Relaxed structures from a DFT study of interstitial Co in Sb2S3 (Pnma)

They can include metastable forms and reference structures, such as a clean host or a free molecule. Learned potentials proposed many of the starting structures, and made any amorphous part.

A periodic cell (CoS36Sb24, charge +3, net moment 2 μB), relaxed in HSE06:
61
Lattice="0 0 -11.2231 0 -11.4668 0 -11.522 0 0" pbc="T T T"
Sb -11.492 -10.314 -11.209
Sb -9.598 -6.982 -10.603
Sb -5.739 -7.031 -10.376
Sb -1.938 -7.027 -10.378
S -9.634 -1.443 -10.117
S -2.074 -1.383 -10.122
S -5.544 -1.328 -10.124
S -9.614 -9.276 -9.608
Co -3.88 -10.953 -9.469
S -5.74 -9.309 -9.405
S -1.965 -9.334 -9.426
Sb -3.848 -2.654 -8.883
S -7.677 -6.388 -8.785
S -0.024 -6.393 -8.786
Sb -0.038 -2.453 -8.829
Sb -7.747 -2.449 -8.755
S -3.836 -6.294 -8.67
S -3.837 -0.615 -7.375
S -0.052 -0.472 -7.347
S -7.63 -0.445 -7.342
Sb -11.492 -8.316 -7.153
Sb -7.706 -8.315 -7.159
Sb -3.833 -8.274 -7.131
S -9.553 -3.307 -6.829
S -5.757 -3.411 -6.585
S -1.917 -3.413 -6.583
S -9.597 -7.166 -5.969
S -5.796 -7.193 -5.938
S -1.86 -7.196 -5.925
Sb -9.598 -1.129 -5.691
Sb -5.818 -1.197 -5.535
Sb -1.84 -1.199 -5.54
Sb -3.837 -4.493 -4.942
Sb -7.668 -4.551 -4.792
Sb 0 -4.557 -4.782
S -3.873 -9.922 -4.657
S -11.518 -10.029 -4.56
S -7.734 -10.022 -4.573
S -11.467 -2.262 -3.933
S -7.711 -2.263 -3.92
S -3.835 -2.317 -3.864
Sb -5.809 -8.811 -3.494
Sb -1.92 -8.822 -3.478
Sb -9.621 -8.949 -3.27
S -5.796 -5.178 -3.159
S -1.859 -5.184 -3.155
S -9.596 -5.16 -3.081
S -5.794 -10.964 -2.008
S -1.928 -10.973 -2.007
S -9.609 -10.958 -1.762
Sb -5.74 -3.233 -1.573
Sb -1.894 -3.24 -1.561
Sb -9.578 -3.223 -1.461
S -3.862 -7.978 -1.225
S -7.655 -8.091 -0.978
S -0.044 -8.095 -0.988
Sb -3.86 -10.28 -0.743
S -3.815 -4.354 -0.379
S -11.519 -4.305 -0.266
S -7.635 -4.295 -0.277
Sb -7.753 -10.333 -0.016

A periodic cell (CoS36Sb24, charge +3, net moment 4 μB), relaxed in HSE06:
61
Lattice="0 0 -11.2231 0 -11.4668 0 -11.522 0 0" pbc="T T T"
Sb -1.909 -6.988 -10.711
Sb -9.494 -6.904 -10.574
Sb -5.857 -6.908 -10.573
S -9.583 -1.392 -10.176
S -5.798 -1.394 -10.178
S -1.933 -1.375 -10.177
S -1.913 -9.167 -9.591
S -9.643 -9.088 -9.503
S -5.691 -9.081 -9.476
Sb -3.855 -2.45 -8.961
Sb -11.518 -2.446 -8.952
Sb -7.686 -2.486 -8.907
S -7.673 -6.251 -8.797
S -0.054 -6.252 -8.72
S -3.75 -6.248 -8.722
Co -1.905 -5.531 -7.545
S -11.516 -0.51 -7.38
S -7.686 -0.535 -7.37
S -3.858 -0.513 -7.376
Sb -11.431 -8.301 -7.261
Sb -7.654 -8.281 -7.283
Sb -3.882 -8.308 -7.286
S -1.926 -3.382 -6.743
S -9.605 -3.442 -6.621
S -5.769 -3.446 -6.62
S -9.557 -7.219 -5.986
S -5.744 -7.222 -5.999
S -1.881 -7.202 -5.964
Sb -1.946 -1.119 -5.681
Sb -9.607 -1.186 -5.636
Sb -5.8 -1.189 -5.633
Sb -7.686 -4.482 -4.975
S -7.695 -10.048 -4.655
Sb -11.487 -4.525 -4.725
Sb -3.897 -4.529 -4.727
S -3.835 -10.034 -4.579
S -0.028 -10.017 -4.585
S -7.69 -2.287 -3.911
S -3.827 -2.254 -3.887
S -0.021 -2.253 -3.878
Sb -9.608 -8.94 -3.45
Sb -5.775 -8.95 -3.447
Sb -1.935 -8.975 -3.234
S -9.625 -5.165 -3.122
S -5.749 -5.168 -3.117
S -1.925 -5.165 -3.062
S -9.545 -10.871 -1.79
S -5.809 -10.875 -1.793
S -1.92 -10.946 -1.746
Sb -9.607 -3.177 -1.576
Sb -5.754 -3.169 -1.579
Sb -1.921 -3.144 -1.562
S -11.511 -8.036 -1.063
S -3.835 -8.033 -1.057
S -7.668 -7.947 -0.961
S -7.677 -4.288 -0.367
S -3.836 -4.231 -0.316
S -0.006 -4.241 -0.323
Sb -7.68 -10.313 -0.13
Sb -11.514 -10.265 -0.019
Sb -3.832 -10.264 -0.015

A periodic cell (CoS36Sb24, charge -1), relaxed in HSE06:
61
Lattice="0 0 -11.2231 0 -11.4668 0 -11.522 0 0" pbc="T T T"
Sb -7.785 -10.39 -11.071
Sb -9.652 -6.999 -10.382
Sb -1.985 -6.963 -10.384
Sb -5.726 -6.933 -10.293
S -9.578 -1.534 -10.081
S -5.732 -1.53 -10.084
S -1.906 -1.526 -10.13
S -5.762 -9.213 -9.411
S -9.67 -9.21 -9.323
S -1.909 -9.132 -9.244
Sb -7.655 -2.61 -8.823
Sb -3.798 -2.61 -8.849
Sb 0 -2.564 -8.825
S -7.684 -6.356 -8.615
S -11.498 -6.262 -8.592
S -3.919 -6.293 -8.616
S -11.513 -0.565 -7.35
S -3.797 -0.619 -7.358
Sb -0.131 -8.347 -7.338
S -7.676 -0.608 -7.327
Sb -7.634 -8.385 -7.141
Sb -3.849 -8.376 -7.079
S -5.719 -3.456 -6.561
S -9.59 -3.439 -6.558
S -1.877 -3.488 -6.546
S -9.507 -7.24 -5.891
S -5.8 -7.21 -5.858
S -1.977 -7.224 -5.921
Sb -9.641 -1.189 -5.594
Sb -2.018 -1.15 -5.597
Sb -5.828 -1.202 -5.54
Sb -3.751 -4.547 -4.86
S -3.593 -10.247 -4.802
Sb -7.59 -4.553 -4.813
Sb -11.467 -4.545 -4.807
S -7.538 -10.21 -4.597
S -11.487 -10.037 -4.505
S -7.63 -2.283 -3.874
S -3.806 -2.314 -3.857
S -11.457 -2.333 -3.797
Sb -10.078 -8.155 -3.604
Sb -1.976 -9.074 -3.466
Sb -5.945 -8.755 -3.457
S -5.721 -5.191 -3.09
S -1.874 -5.205 -3.094
S -9.491 -5.123 -3.065
Co -8.21 -9.357 -2.673
S -1.956 -10.967 -1.744
S -9.543 -10.914 -1.681
S -5.854 -10.819 -1.69
Sb -1.865 -3.233 -1.556
Sb -9.547 -3.167 -1.49
Sb -5.718 -3.247 -1.51
S -7.839 -8.147 -0.837
S -3.787 -8.004 -0.816
S -0.07 -8.037 -0.826
S -11.456 -4.31 -0.312
S -7.626 -4.315 -0.266
S -3.791 -4.338 -0.307
Sb -11.51 -10.357 -0.115
Sb -3.967 -10.305 -0.044

A periodic cell (CoS36Sb24, charge -1), relaxed in HSE06 with forces of up to 0.12 eV/Å left:
61
Lattice="0 0 -11.2231 0 -11.4668 0 -11.522 0 0" pbc="T T T"
Sb -7.785 -10.386 -11.068
Sb -9.639 -7.002 -10.387
Sb -1.99 -6.957 -10.389
Sb -5.737 -6.941 -10.279
S -9.57 -1.547 -10.083
S -5.73 -1.536 -10.082
S -1.899 -1.528 -10.128
S -5.759 -9.22 -9.395
S -9.672 -9.206 -9.318
S -1.902 -9.12 -9.238
Sb -3.795 -2.613 -8.851
Sb -11.514 -2.567 -8.825
Sb -7.65 -2.62 -8.819
S -11.505 -6.255 -8.605
S -7.678 -6.344 -8.603
S -3.916 -6.289 -8.61
Sb -0.141 -8.341 -7.36
S -11.507 -0.565 -7.351
S -3.798 -0.62 -7.362
S -7.676 -0.609 -7.331
Sb -7.635 -8.374 -7.119
Sb -3.852 -8.371 -7.093
S -5.718 -3.461 -6.563
S -9.586 -3.434 -6.558
S -1.878 -3.487 -6.545
S -9.523 -7.203 -5.907
S -1.985 -7.227 -5.92
S -5.784 -7.22 -5.827
Sb -9.648 -1.188 -5.599
Sb -2.03 -1.148 -5.597
Sb -5.847 -1.207 -5.54
Sb -3.747 -4.545 -4.866
S -3.605 -10.263 -4.809
Sb -7.58 -4.556 -4.804
Sb -11.464 -4.536 -4.817
S -7.503 -10.181 -4.611
S -11.518 -10.018 -4.516
S -7.63 -2.283 -3.867
S -3.803 -2.313 -3.859
S -11.453 -2.326 -3.797
Sb -10.153 -8.12 -3.652
Sb -2.005 -9.073 -3.452
Sb -5.861 -8.784 -3.465
S -5.718 -5.192 -3.087
S -1.87 -5.2 -3.101
S -9.494 -5.132 -3.07
Co -8.234 -9.338 -2.675
S -9.551 -10.953 -1.655
S -1.954 -10.971 -1.745
S -5.825 -10.841 -1.672
Sb -1.867 -3.235 -1.556
Sb -9.546 -3.179 -1.487
Sb -5.718 -3.248 -1.514
S -7.817 -8.134 -0.809
S -3.795 -8.02 -0.808
S -0.061 -8.033 -0.848
S -11.458 -4.316 -0.311
S -7.62 -4.319 -0.263
S -3.791 -4.341 -0.31
Sb -11.505 -10.362 -0.132
Sb -3.979 -10.321 -0.026

A periodic cell (CoS36Sb24, net moment 1 μB), relaxed in HSE06:
61
Lattice="0 0 -11.2231 0 -11.4668 0 -11.522 0 0" pbc="T T T"
Sb -11.5 -10.362 -11.22
Sb -7.769 -10.368 -11.067
Sb -9.578 -6.992 -10.45
Sb -1.927 -6.951 -10.448
Sb -5.731 -6.932 -10.355
S -9.593 -1.541 -10.058
S -5.75 -1.507 -10.088
S -1.913 -1.51 -10.112
S -9.614 -9.221 -9.408
S -5.769 -9.173 -9.379
S -1.921 -9.106 -9.279
Sb -7.657 -2.604 -8.812
Sb -3.822 -2.569 -8.849
Sb -0.009 -2.584 -8.82
S -11.468 -6.274 -8.691
S -7.69 -6.301 -8.662
S -3.897 -6.255 -8.682
Sb -0.14 -8.306 -7.332
S -11.52 -0.585 -7.324
S -7.66 -0.6 -7.316
S -3.802 -0.586 -7.332
Sb -3.846 -8.264 -7.179
Sb -7.581 -8.312 -7.149
S -5.717 -3.475 -6.551
S -1.891 -3.473 -6.532
S -9.58 -3.439 -6.545
S -9.573 -7.19 -5.939
S -5.743 -7.169 -5.881
S -1.944 -7.19 -5.946
Sb -9.592 -1.201 -5.576
Sb -5.753 -1.222 -5.571
Sb -1.926 -1.213 -5.595
Sb -11.479 -4.551 -4.788
Sb -3.791 -4.572 -4.797
Sb -7.605 -4.545 -4.807
S -7.417 -10.077 -4.698
S -3.813 -10.124 -4.575
S -0.117 -10.02 -4.525
S -7.648 -2.29 -3.851
S -11.485 -2.315 -3.819
S -3.806 -2.331 -3.829
Sb -10.241 -8.127 -3.69
Sb -5.696 -8.968 -3.366
Sb -2.006 -9.027 -3.304
S -5.734 -5.197 -3.069
S -1.874 -5.215 -3.066
S -9.526 -5.142 -3.061
Co -8.407 -9.56 -2.806
S -1.963 -10.966 -1.7
S -5.756 -10.935 -1.694
S -9.609 -11.032 -1.556
Sb -9.555 -3.185 -1.463
Sb -5.718 -3.227 -1.523
Sb -1.874 -3.238 -1.532
S -7.762 -8.184 -0.947
S -0.051 -8.082 -0.87
S -3.808 -8.049 -0.835
S -11.47 -4.321 -0.28
S -7.631 -4.306 -0.267
S -3.802 -4.32 -0.292
Sb -3.913 -10.341 -0.005

A periodic cell (CoS36Sb24, charge +2, net moment 3 μB), relaxed in HSE06 with forces of up to 0.14 eV/Å left:
61
Lattice="0 0 -11.2231 0 -11.4668 0 -11.522 0 0" pbc="T T T"
Sb -5.881 -6.933 -10.739
Sb -1.793 -6.919 -10.728
Sb -9.6 -6.844 -10.432
S -5.967 -1.397 -10.312
S -1.685 -1.368 -10.309
S -9.592 -1.406 -10.237
Co -3.82 -1.942 -9.789
S -5.73 -9.086 -9.604
S -1.955 -9.08 -9.608
S -9.596 -9.117 -9.529
Sb -11.489 -2.594 -9.106
Sb -7.697 -2.617 -9.123
S -7.659 -6.244 -8.817
S -0.014 -6.248 -8.81
S -3.825 -6.25 -8.692
Sb -3.827 -3.877 -8.166
S -3.814 -0.722 -7.809
S -11.467 -0.681 -7.409
S -7.688 -0.685 -7.434
Sb -11.516 -8.25 -7.283
Sb -7.649 -8.243 -7.294
Sb -3.815 -8.312 -6.941
S -1.906 -3.644 -6.66
S -5.735 -3.636 -6.642
S -9.565 -3.643 -6.443
S -9.584 -7.206 -6.02
Sb -5.665 -1.225 -6.025
Sb -1.957 -1.247 -5.983
S -5.765 -7.165 -5.927
S -1.861 -7.173 -5.91
Sb -9.568 -1.32 -5.57
S -3.857 -9.991 -4.672
Sb -11.378 -4.641 -4.724
Sb -7.718 -4.64 -4.684
S -7.699 -10.073 -4.643
S -0.021 -10.077 -4.642
Sb -3.805 -4.682 -4.338
S -7.584 -2.322 -3.995
S -0.056 -2.319 -4.012
S -3.805 -2.338 -3.772
Sb -9.618 -9.003 -3.456
Sb -5.818 -8.957 -3.368
Sb -1.893 -8.956 -3.363
S -9.572 -5.159 -3.016
S -5.712 -5.154 -2.775
S -1.903 -5.166 -2.788
S -9.606 -10.867 -1.786
S -5.763 -10.908 -1.808
S -1.926 -10.913 -1.804
Sb -5.8 -2.87 -1.62
Sb -1.813 -2.895 -1.647
Sb -9.576 -3.045 -1.488
S -7.667 -7.972 -1.074
S -3.844 -8.021 -1.113
S -0.018 -7.97 -1.07
S -11.446 -4.205 -0.36
S -7.698 -4.193 -0.365
S -3.809 -3.536 -0.189
Sb -7.678 -10.244 -0.062
Sb -3.858 -10.225 -0.055
Sb -0.051 -10.241 -0.062

A periodic cell (CoS36Sb24, charge +3), relaxed in DD-RSH-CAM with forces of up to 0.13 eV/Å left:
61
Lattice="0 0 -11.2231 0 -11.4668 0 -11.522 0 0" pbc="T T T"
Sb -11.485 -10.353 -11.214
Sb -9.582 -7.024 -10.551
Sb -5.695 -7.124 -10.374
Sb -1.953 -7.102 -10.36
S -9.638 -1.437 -10.119
S -5.473 -1.21 -10.145
S -2.198 -1.234 -10.138
Co -3.838 -11.03 -9.616
S -9.605 -9.321 -9.582
S -5.62 -9.429 -9.365
S -2.042 -9.422 -9.369
Sb -3.859 -2.61 -8.884
S -7.641 -6.442 -8.786
S -0.025 -6.431 -8.776
Sb -0.023 -2.391 -8.769
S -3.83 -6.311 -8.659
Sb -7.755 -2.407 -8.73
S -3.849 -0.509 -7.456
S -7.653 -0.395 -7.339
S -0.059 -0.395 -7.337
Sb -11.471 -8.335 -7.117
Sb -7.69 -8.337 -7.113
Sb -3.815 -8.289 -7.125
S -9.602 -3.249 -6.92
S -5.77 -3.374 -6.606
S -1.923 -3.373 -6.599
S -9.576 -7.162 -5.953
S -5.797 -7.201 -5.902
S -1.829 -7.203 -5.896
Sb -9.616 -1.081 -5.675
Sb -5.832 -1.154 -5.555
Sb -1.867 -1.152 -5.554
Sb -3.85 -4.47 -4.966
Sb -7.663 -4.549 -4.797
Sb -0.024 -4.546 -4.798
S -11.483 -10.026 -4.554
S -7.75 -10.031 -4.56
S -3.87 -9.934 -4.63
S -11.487 -2.235 -3.963
S -7.724 -2.235 -3.964
S -3.851 -2.292 -3.883
Sb -5.811 -8.833 -3.457
Sb -1.909 -8.84 -3.453
Sb -9.614 -8.946 -3.237
S -5.8 -5.176 -3.178
S -1.88 -5.173 -3.178
S -9.604 -5.135 -3.104
S -5.799 -11.011 -2.016
S -1.9 -11.014 -2.023
S -9.605 -10.98 -1.749
Sb -5.747 -3.226 -1.584
Sb -1.916 -3.229 -1.582
Sb -9.591 -3.208 -1.455
S -3.841 -8.034 -1.215
S -7.632 -8.126 -0.955
S -0.046 -8.127 -0.969
Sb -3.847 -10.353 -0.761
S -3.83 -4.347 -0.381
S -7.639 -4.287 -0.283
S -0.018 -4.28 -0.27
Sb -7.74 -10.37 -0.007

A periodic cell (CoS36Sb24, charge +3, net moment 2 μB), relaxed in DD-RSH-CAM with forces of up to 0.13 eV/Å left:
61
Lattice="0 0 -11.2231 0 -11.4668 0 -11.522 0 0" pbc="T T T"
Sb -9.61 -6.972 -10.647
Sb -5.738 -7.03 -10.394
Sb -1.95 -7.032 -10.401
S -9.621 -1.438 -10.096
S -5.629 -1.389 -10.085
S -2.067 -1.397 -10.096
S -9.608 -9.258 -9.636
S -5.792 -9.293 -9.408
S -1.916 -9.298 -9.411
Co -3.876 -10.898 -9.344
Sb -3.851 -2.688 -8.896
S -7.662 -6.354 -8.817
S -0.031 -6.352 -8.823
Sb -7.712 -2.475 -8.779
Sb -0.02 -2.478 -8.814
S -3.848 -6.306 -8.705
S -3.838 -0.692 -7.311
S -7.65 -0.487 -7.317
S -0.035 -0.495 -7.323
Sb -11.493 -8.285 -7.188
Sb -7.708 -8.285 -7.181
Sb -3.834 -8.26 -7.102
S -9.589 -3.367 -6.727
S -5.765 -3.433 -6.545
S -1.901 -3.433 -6.545
S -5.798 -7.156 -5.953
S -1.864 -7.152 -5.956
S -9.598 -7.1 -6.013
Sb -9.608 -1.167 -5.651
Sb -5.831 -1.21 -5.505
Sb -1.845 -1.207 -5.514
Sb -3.836 -4.513 -4.907
Sb -11.519 -4.57 -4.779
Sb -7.67 -4.571 -4.785
S -3.87 -9.905 -4.68
S -11.497 -9.995 -4.616
S -7.752 -9.994 -4.618
S -11.487 -2.292 -3.87
S -7.7 -2.294 -3.869
S -3.834 -2.32 -3.841
Sb -5.813 -8.816 -3.482
Sb -1.908 -8.824 -3.479
Sb -9.615 -8.905 -3.338
S -9.588 -5.177 -3.058
S -5.781 -5.2 -3.13
S -1.875 -5.206 -3.123
S -5.802 -10.97 -2.059
S -1.906 -10.97 -2.061
S -9.616 -10.92 -1.799
Sb -5.735 -3.242 -1.571
Sb -1.892 -3.248 -1.566
Sb -9.569 -3.217 -1.489
S -3.851 -7.995 -1.267
S -7.649 -8.058 -1.027
S -0.053 -8.066 -1.016
Sb -3.851 -10.319 -0.757
S -3.815 -4.353 -0.337
S -11.504 -4.283 -0.265
S -7.632 -4.284 -0.272
Sb -7.739 -10.304 -0.064
Sb -11.477 -10.301 -0.025

A periodic cell (CoS36Sb24, charge +2, net moment 3 μB), relaxed in DD-RSH-CAM with forces of up to 0.16 eV/Å left:
61
Lattice="0 0 -11.2231 0 -11.4668 0 -11.522 0 0" pbc="T T T"
Sb -7.716 -10.256 -11.189
Sb -0.011 -10.243 -11.18
Sb -9.616 -6.935 -10.514
Sb -5.804 -6.899 -10.305
Sb -1.883 -6.909 -10.293
S -5.754 -1.46 -10.18
S -1.944 -1.474 -10.179
S -9.617 -1.423 -10.238
S -9.611 -9.162 -9.486
S -5.778 -9.16 -9.408
S -1.918 -9.181 -9.422
Sb -0.002 -2.557 -9.041
Sb -7.691 -2.543 -9.048
Sb -3.85 -2.518 -8.823
S -11.505 -6.256 -8.664
S -7.715 -6.255 -8.668
S -3.835 -6.252 -8.622
S -11.466 -0.616 -7.389
S -7.718 -0.616 -7.394
S -3.839 -0.534 -7.355
Sb -7.673 -8.259 -7.161
Sb -3.828 -8.304 -7.172
Sb -11.511 -8.261 -7.148
S -5.749 -3.43 -6.651
S -1.91 -3.43 -6.663
S -9.581 -3.508 -6.562
S -9.596 -7.172 -5.879
S -5.741 -7.245 -5.885
S -1.909 -7.241 -5.873
Sb -9.588 -1.146 -5.714
Sb -5.742 -1.183 -5.615
Sb -1.891 -1.196 -5.614
Sb -3.823 -4.475 -5.106
Sb -11.406 -4.57 -4.956
Sb -7.767 -4.569 -4.961
S -3.871 -10.099 -4.579
S -7.72 -10.059 -4.519
S -0.022 -10.065 -4.514
S -3.829 -2.294 -3.976
S -7.621 -2.372 -3.881
S -0.032 -2.36 -3.903
Sb -5.787 -9.007 -3.333
Sb -1.952 -9.008 -3.339
Sb -9.63 -8.956 -3.224
S -9.591 -5.171 -3.168
S -5.702 -5.183 -3.125
S -1.919 -5.171 -3.128
Co -3.808 -5.978 -1.974
S -5.763 -10.962 -1.734
S -1.951 -10.958 -1.731
S -9.61 -10.927 -1.697
Sb -9.573 -3.139 -1.651
Sb -5.791 -3.147 -1.659
Sb -1.829 -3.144 -1.639
S -7.683 -8.014 -0.957
S -0.014 -8.013 -0.966
S -3.864 -8.042 -0.875
S -11.469 -4.23 -0.362
S -7.674 -4.234 -0.378
S -3.795 -4.255 -0.341
Sb -3.859 -10.382 -0.075

A periodic cell (CoS36Sb24, charge +1, net moment 2 μB), relaxed in DD-RSH-CAM:
61
Lattice="0 0 -11.2231 0 -11.4668 0 -11.522 0 0" pbc="T T T"
Sb -11.489 -10.267 -11.209
Sb -3.942 -10.27 -11.215
Sb -1.937 -6.951 -10.494
Sb -9.608 -6.933 -10.515
Sb -5.789 -6.934 -10.52
S -9.619 -1.457 -10.151
S -5.776 -1.455 -10.157
S -1.941 -1.543 -10.179
S -9.628 -9.199 -9.56
S -5.779 -9.194 -9.556
S -1.938 -9.185 -9.499
Sb -11.52 -2.585 -8.921
Sb -3.872 -2.586 -8.928
Sb -7.695 -2.543 -8.914
S -7.699 -6.301 -8.788
S -3.871 -6.274 -8.787
S 0 -6.275 -8.785
S -3.859 -0.525 -7.457
S 0 -0.522 -7.462
S -7.683 -0.557 -7.368
Sb -11.512 -8.233 -7.218
Sb -7.68 -8.238 -7.167
Sb -3.848 -8.23 -7.223
S -9.606 -3.414 -6.579
S -5.744 -3.416 -6.571
S -1.916 -3.41 -6.625
S -9.586 -7.135 -5.963
S -5.772 -7.135 -5.965
S -1.916 -7.144 -6.007
Sb -1.924 -1.088 -5.918
Sb -9.576 -1.163 -5.62
Sb -5.782 -1.16 -5.619
Sb -7.656 -4.522 -4.89
Sb -11.502 -4.547 -4.822
Sb -3.812 -4.538 -4.832
S -7.72 -9.989 -4.592
S -3.876 -9.964 -4.604
S -0.048 -9.971 -4.597
S -11.438 -2.295 -3.852
S -7.681 -2.263 -3.888
S -3.908 -2.289 -3.852
Sb -1.96 -8.86 -3.361
Sb -9.647 -8.934 -3.313
Sb -5.793 -8.931 -3.314
S -9.58 -5.174 -3.129
S -5.755 -5.169 -3.134
S -1.904 -5.208 -3.098
Co -1.909 -1.276 -3.058
S -9.631 -10.944 -1.804
S -5.781 -10.943 -1.807
S -1.954 -10.837 -1.807
Sb -9.574 -3.188 -1.608
Sb -5.751 -3.189 -1.607
Sb -1.901 -3.349 -1.414
S -7.702 -8.059 -1.049
S -3.861 -8.057 -1.025
S -0.025 -8.059 -1.028
S -11.461 -4.336 -0.282
S -7.66 -4.276 -0.341
S -3.857 -4.344 -0.288
Sb -7.715 -10.317 -0.104

A periodic cell (CoS36Sb24, net moment 3 μB), relaxed in DD-RSH-CAM with forces of up to 0.25 eV/Å left:
61
Lattice="0 0 -11.2231 0 -11.4668 0 -11.522 0 0" pbc="T T T"
Sb -7.671 -10.413 -11.079
Sb -1.906 -6.976 -10.515
Sb -9.556 -7.005 -10.425
Sb -5.695 -6.95 -10.347
S -5.744 -1.523 -10.08
S -1.901 -1.513 -10.105
S -9.587 -1.564 -10.042
S -9.587 -9.258 -9.439
S -5.763 -9.206 -9.397
S -1.894 -9.123 -9.32
Sb -7.647 -2.62 -8.782
Sb -3.809 -2.579 -8.833
Sb -0.01 -2.6 -8.795
S -11.461 -6.295 -8.745
S -3.881 -6.27 -8.69
S -7.674 -6.355 -8.641
Sb -0.112 -8.323 -7.348
S -11.513 -0.591 -7.315
S -7.652 -0.596 -7.312
S -3.795 -0.587 -7.335
Sb -3.836 -8.291 -7.212
Sb -7.585 -8.341 -7.081
S -5.708 -3.471 -6.547
S -1.893 -3.474 -6.523
S -9.567 -3.423 -6.534
S -1.939 -7.214 -5.974
S -9.594 -7.096 -6.033
S -5.72 -7.209 -5.859
Sb -9.576 -1.188 -5.554
Sb -5.742 -1.208 -5.566
Sb -1.908 -1.214 -5.582
Sb -3.788 -4.564 -4.778
Sb -11.494 -4.536 -4.754
Sb -7.594 -4.536 -4.811
S -3.844 -10.18 -4.625
S -7.483 -10.079 -4.561
S -0.103 -9.976 -4.533
Sb -10.572 -7.736 -3.809
S -11.49 -2.274 -3.798
S -7.64 -2.281 -3.847
S -3.806 -2.32 -3.815
Sb -5.65 -9.033 -3.376
Sb -2.016 -9.038 -3.364
S -5.728 -5.2 -3.061
S -9.506 -5.105 -3.059
S -1.878 -5.197 -3.044
Co -8.823 -9.335 -2.782
S -5.701 -10.993 -1.678
S -1.941 -10.981 -1.725
S -9.595 -11.148 -1.551
Sb -5.713 -3.229 -1.51
Sb -1.872 -3.207 -1.524
Sb -9.541 -3.166 -1.399
S -7.692 -8.222 -0.972
S -0.027 -8.102 -0.896
S -3.811 -8.071 -0.838
S -11.469 -4.325 -0.273
S -3.793 -4.313 -0.283
S -7.621 -4.327 -0.246
Sb -11.468 -10.391 -0.003
Sb -3.854 -10.372 -0.015

A periodic cell (CoS36Sb24, charge -1, net moment 2 μB), relaxed in DD-RSH-CAM with forces of up to 0.11 eV/Å left:
61
Lattice="0 0 -11.2231 0 -11.4668 0 -11.522 0 0" pbc="T T T"
Sb -7.726 -10.381 -10.997
Sb -9.539 -7.002 -10.399
Sb -1.919 -6.957 -10.424
Sb -5.706 -6.942 -10.276
S -9.564 -1.569 -10.054
S -5.719 -1.552 -10.083
S -1.89 -1.542 -10.133
S -9.64 -9.25 -9.383
S -5.772 -9.228 -9.403
S -1.89 -9.112 -9.244
Sb -3.782 -2.631 -8.868
Sb -11.518 -2.591 -8.787
Sb -7.639 -2.643 -8.797
S -11.478 -6.267 -8.669
S -7.678 -6.37 -8.598
S -3.91 -6.296 -8.609
Sb -0.145 -8.34 -7.389
S -3.78 -0.626 -7.374
S -11.517 -0.567 -7.345
S -7.646 -0.618 -7.328
Sb -3.851 -8.373 -7.114
Sb -7.618 -8.373 -7.005
S -5.697 -3.492 -6.559
S -9.57 -3.426 -6.568
S -1.873 -3.471 -6.534
S -9.553 -7.107 -5.986
S -1.973 -7.257 -5.933
S -5.757 -7.231 -5.783
Sb -9.603 -1.204 -5.566
Sb -5.781 -1.221 -5.56
Sb -1.987 -1.137 -5.62
S -3.748 -10.244 -4.8
Sb -7.584 -4.568 -4.823
Sb -3.751 -4.546 -4.838
Sb -11.475 -4.536 -4.749
S -7.404 -10.181 -4.621
S -0.059 -9.976 -4.509
S -7.626 -2.284 -3.883
Sb -10.539 -7.767 -3.779
S -11.448 -2.286 -3.782
S -3.795 -2.318 -3.836
Sb -2.071 -9.064 -3.473
Sb -5.742 -8.867 -3.383
S -5.721 -5.192 -3.085
S -1.854 -5.187 -3.064
S -9.481 -5.103 -3.053
Co -8.66 -9.338 -2.845
S -1.972 -10.977 -1.763
S -5.75 -10.888 -1.689
S -9.59 -11.073 -1.56
Sb -5.704 -3.242 -1.518
Sb -1.849 -3.197 -1.539
Sb -9.533 -3.159 -1.419
S -7.757 -8.179 -0.856
S -0.063 -8.041 -0.87
S -3.791 -8.031 -0.804
S -11.451 -4.317 -0.291
S -7.614 -4.336 -0.252
S -3.777 -4.331 -0.319
Sb -11.51 -10.355 -0.08
Sb -3.916 -10.359 -0.069

A periodic cell (CoS36Sb24, charge -2, net moment 1 μB), relaxed in DD-RSH-CAM with forces of up to 0.11 eV/Å left:
61
Lattice="0 0 -11.2231 0 -11.4668 0 -11.522 0 0" pbc="T T T"
Sb -7.732 -10.727 -11.117
Sb -9.473 -6.913 -10.629
Sb -5.897 -6.92 -10.641
Sb -1.919 -6.881 -10.431
S -6.011 -1.117 -10.424
S -1.93 -1.358 -10.3
S -9.394 -1.106 -10.342
S -1.922 -9.151 -9.529
S -9.672 -9.053 -9.453
S -5.69 -9.057 -9.448
Sb -3.656 -2.837 -9.312
Sb -0.202 -2.811 -9.278
Sb -7.672 -2.409 -9.185
S -7.678 -6.211 -8.791
S -3.693 -6.198 -8.634
S -0.127 -6.2 -8.638
Co -1.917 -4.545 -8.323
S -3.778 -0.716 -7.38
S -0.091 -0.719 -7.369
Sb -7.659 -8.221 -7.308
S -7.661 -0.578 -7.339
Sb -11.51 -8.24 -7.199
Sb -3.811 -8.236 -7.2
S -9.598 -3.539 -6.531
S -5.728 -3.548 -6.511
S -1.923 -3.572 -6.241
S -9.569 -7.182 -5.974
S -5.747 -7.17 -5.981
S -1.892 -7.227 -5.82
Sb -9.677 -1.25 -5.719
Sb -5.71 -1.234 -5.734
Sb -1.943 -1.138 -5.72
Sb -7.655 -4.568 -4.851
Sb -11.469 -4.614 -4.755
Sb -3.842 -4.619 -4.757
S -7.696 -10.025 -4.591
S -3.876 -10.001 -4.524
S -0.002 -10.014 -4.515
S -11.462 -2.362 -3.766
S -7.675 -2.341 -3.84
S -3.878 -2.388 -3.733
Sb -9.589 -8.966 -3.305
Sb -5.805 -8.941 -3.317
Sb -1.94 -8.911 -3.299
S -9.548 -5.212 -3.002
S -5.803 -5.215 -2.997
S -1.883 -5.233 -2.998
S -9.589 -10.941 -1.789
S -5.783 -10.905 -1.793
S -1.929 -10.896 -1.746
Sb -9.537 -3.128 -1.674
Sb -5.793 -3.113 -1.706
Sb -1.894 -3.116 -1.718
S -3.881 -8.001 -1.051
S -11.487 -8.011 -1.045
S -7.679 -7.803 -0.976
S -3.815 -4.195 -0.366
S -11.514 -4.198 -0.335
S -7.673 -4.168 -0.254
Sb -3.903 -10.228 -0.044
Sb -0.019 -10.229 -0.03
